Computed values

Calculations on ZrN [P63/mmc] (-1.5% biaxial strain in the (0001) plane, other dimensions held) with CHGNet 0.3.0 (machine-learned potential) yield an energy relative to the unstrained structure of 9.104 meV/atom and an average in-plane stress (σ_xx + σ_yy)/2 (tensile > 0) of -7.953 GPa.

Calculations on Ti2ZrMoC4 [C2/m, monoclinic] (-0.5% isotropic strain within the (001) plane) with rSCAN yield an average DOS within approximately ±0.2 eV of the Fermi level of 0.327 states/eV per atom.

Experimentally, Ti0.5Nb0.5N (alloy, Fm-3m) has a plasma energy of 8.57 eV (film, ellipsometry). Calculations on NbTiN2 [R3m, rhombohedral] with PBEsol (remark: doubtful) yield an intraband plasma frequency ω_p (E ∥ c) of 4.732 eV.

Calculations on Sc2FeNiO6 [P21/c, monoclinic] with PBE+U yield a largest single-site spin moment (m_max) of 4.190 Bohr magnetons.